Simulation summary

GaInSSe (P-6m2) was studied in PBE+D3(BJ), where its calculated energy gap equals 0.6 eV. The (11-20) surface of Al3NPAs (P3m1) (7.3 Å film) was studied in LAK, where its calculated energy gap equals 1.9 eV. Within PBE, a slab model of the (010) surface of GeNiPdSi (around 12 Å in thickness, indices relative to the ordered structure's axes, outermost Ge exchanged for Pt) is found to have a calculated energy gap of 0.0 eV. CdMg₃S₂Se₂ (Cmm2) was studied in PBE+D3(BJ), where its calculated energy gap equals 2.2 eV. Within RPBE, the (1 0 0) face of CdHgTe₃Zn (Imm2) (thickness t = 4.5 Å) is found to have a calculated energy gap of 2.1 eV. An isolated sheet of PbSe₂Zn (R3m) (2 layers thick) was studied in MS2, where its calculated energy gap equals 1.2 eV. The (0 1 0) face of CHf₄N₃ (C2/m) (thickness t = 4.8 Å) was studied in PBE, where its calculated energy gap equals 0.0 eV. An isolated sheet of CILa (C2/m) (1 ML) was studied in PBE+D3, where its calculated energy gap equals 0.0 eV. In the lab, bulk CILa (C2/m) shows a band gap of 0 eV (a metal, no gap). Within HSE06, a sheet of HfSe2 is found to have a calculated energy gap of 1.1 eV. Within PBE0@PBE, the (10-10) surface of wurtzite ZnO (P63mc) (14.2 Å film) is found to have a calculated energy gap of 3.1 eV. In experiments on bulk ZnO (P63mc), the band gap is 3.2 eV (bulk). Within PBE, ilmenite-type lithium niobate is found to have a calculated energy gap of 4.0 eV. Experiment gives LiNbO3 (R3c) a band gap of 4.0 eV (approximate). O₄SbTa (Pnna) was studied in LDA, where its calculated energy gap equals 2.9 eV. In the lab, O4SbTa (Pna21) shows a band gap of 3.7 eV (powder, diffuse reflectance). The (1 0 0) face of ordered In₀.₈Ga₀.₂As (Imm2) (thickness t = 8.6 Å) was studied in SCAN, where its calculated energy gap equals 1.0 eV. In the lab, In0.8Ga0.2As (alloy, zinc blende, F-43m) shows a band gap of 0.56 eV (film, 77 K, photoluminescence). The (0 1 0) face of lead telluride (P6₃/mmc) (thickness t = 7.7 Å) was studied in HSE06, where its calculated energy gap equals 1.1 eV. In the lab, bulk PbTe (cubic, Fm-3m) shows a band gap of 0.29 eV (300 K). Within PBE, a slab model of the (100) surface of Al₄Ba (≈9-Å-thick layer) is found to have a calculated energy gap of 0.0 eV. In3AlN4 (Pm) was studied in HSE06@PBE, where its calculated energy gap equals 1.4 eV.